Computed values

Q: What does DFT-r2SCAN give for Ca<sub>2</sub>HFCl<sub>2</sub> (space group #115)?
A: The atomic volume is 17 A^3/atom.

Q: What does DFT-PBEsol give for lutetium titanate (Lu<sub>2</sub>Ti<sub>2</sub>O<sub>7</sub>) (space group #12)?
A: The atomic volume is 14 A^3/atom.

Task: estimate the DFT-r2SCAN result for ordered Mg<sub>0.2</sub>Cd<sub>0.4</sub>Hg<sub>0.4</sub>Te (space group #44).
Answer: atomic volume 35 A^3/atom

Task: estimate the DFT-HSE06 result for VRuO<sub>4</sub> (space group #65).
Answer: atomic volume 10 A^3/atom

Q: What does DFT-r2SCAN give for Ir<sub>2</sub>CoNi (space group #12) (+1.5% uniaxial strain along [100])?
A: The atomic volume is 13 A^3/atom.

Task: estimate the DFT-HSE06 result for Cu<sub>3</sub>AsSe<sub>4</sub> (space group #121).
Answer: atomic volume 22 A^3/atom

Q: What does PET-OMat-S (machine-learned potential) give for iridium monosilicide (IrSi) (space group #129)?
A: The atomic volume is 14 A^3/atom.
In experiments on IrSi (Pnma), the volume is 13.99 Å³/atom (diffraction).

Q: What does rVV10 give for ordered GeS<sub>0.25</sub>Se<sub>0.25</sub>Te<sub>0.5</sub> (space group #6)?
A: The atomic volume is 27 A^3/atom.

Task: estimate the MACE-MPA-0+D3(BJ) (machine-learned potential) result for LiSr<sub>2</sub>AgO<sub>4</sub> (space group #123).
Answer: atomic volume 14 A^3/atom

Q: What does DFT (LDA) give for YBrCl<sub>2</sub> (space group #1)?
A: The atomic volume is 28 A^3/atom.

Task: estimate the PET-MAD-S 1.6 (machine-learned potential) result for NbVC (space group #129).
Answer: atomic volume 12 A^3/atom

Q: What does MACE-MPA-0+D3(BJ) (machine-learned potential) give for SrCaSb (space group #139) (at 4 GPa)?
A: The atomic volume is 30 A^3/atom.

Task: estimate the r2SCAN+rVV10+SOC result for BeHgCd2S4 (space group R3m).
Answer: atomic volume 22 A^3/atom

Q: What does DFT-PBEsol give for WRu (space group #65)?
A: The atomic volume is 15 A^3/atom.

Q: What does r2SCAN+D3(BJ)+SOC give for InAl<sub>7</sub>N<sub>5</sub>AsP<sub>2</sub> (space group #6) (-1% uniaxial strain along [010])?
A: The atomic volume is 14 A^3/atom.

Q: What does PET-OMat-S (machine-learned potential) give for PdAuIn<sub>4</sub> (space group #123)?
A: The atomic volume is 24 A^3/atom.

Task: estimate the PBEsol+U result for cubic cuprous nitride (+2.25% biaxial strain in the (001) plane).
Answer: atomic volume 14 A^3/atom
When unstrained Cu3N (Pm-3m) is measured, the volume is 13.87 Å³/atom (diffraction).

Task: estimate the HISS result for Ga3B4P7 (space group I-4m2) (-1% biaxial strain in the (100) plane).
Answer: atomic volume 15 A^3/atom

Q: What does DFT-PBEsol give for TaPO<sub>5</sub> (space group #129)?
A: The atomic volume is 12 A^3/atom.
As measured, TaPO5 (P21/c) has a volume of 14.08 Å³/atom (diffraction).

Q: What does GFN1-xTB (tight binding) give for SiC (space group P-6m2) (-2% uniaxial strain along [0001])?
A: The atomic volume is 16 A^3/atom.
In experiments on unstrained SiC (R3m), the volume is 10.33 Å³/atom (diffraction).

Q: What does DFT-r2SCAN give for NiCuIn<sub>4</sub> (space group #123)?
A: The atomic volume is 20 A^3/atom.

Q: What does optB88-vdW give for K<sub>3</sub>ClBr<sub>2</sub> (space group #164) (at 0.5 GPa)?
A: The atomic volume is 33 A^3/atom.

Task: estimate the DFT (LDA) result for CaScCu2Ga2 (space group P-3m1).
Answer: atomic volume 17 A^3/atom

Task: estimate the DFT-r2SCAN result for Au (space group Cmcm).
Answer: atomic volume 18 A^3/atom
In the lab, Au (Fm-3m) shows a volume of 16.96 Å³/atom (diffraction).

Q: What does DFT-r2SCAN give for YSc<sub>2</sub>In<sub>3</sub>Te<sub>6</sub> (space group #12)?
A: The atomic volume is 32 A^3/atom.

Q: What does DFT-PBEsol give for CdAlAsSe (space group #160) (-3% biaxial strain in the (0001) plane)?
A: The atomic volume is 24 A^3/atom.

Task: estimate the DFT-HSE06 result for zinc(II) selenide (ZnSe) (space group #8).
Answer: atomic volume 23 A^3/atom
When ZnSe (F-43m) is measured, the volume is 22.76 Å³/atom (diffraction).

Q: What does DFT-r2SCAN give for Cu<sub>2</sub>CdSiS<sub>2</sub>Te<sub>2</sub> (space group #5) (-2% uniaxial strain along [001])?
A: The atomic volume is 23 A^3/atom.

Q: What does DFT-PBEsol give for LaAu<sub>2</sub>ZnCd (space group #22)?
A: The atomic volume is 22 A^3/atom.

Q: What does DFT-r2SCAN give for VPd<sub>3</sub> (space group #221) (remark: not the ground state)?
A: The atomic volume is 15 A^3/atom.
When VPd3 (I4/mmm) is measured, the volume is 14.34 Å³/atom (diffraction).

Q: What does r2SCAN+rVV10 give for Na<sub>4</sub>GaCl<sub>5</sub> (space group #12)?
A: The atomic volume is 23 A^3/atom.

Task: estimate the DFT-r2SCAN result for CaLa<sub>2</sub>InN (space group #123).
Answer: atomic volume 26 A^3/atom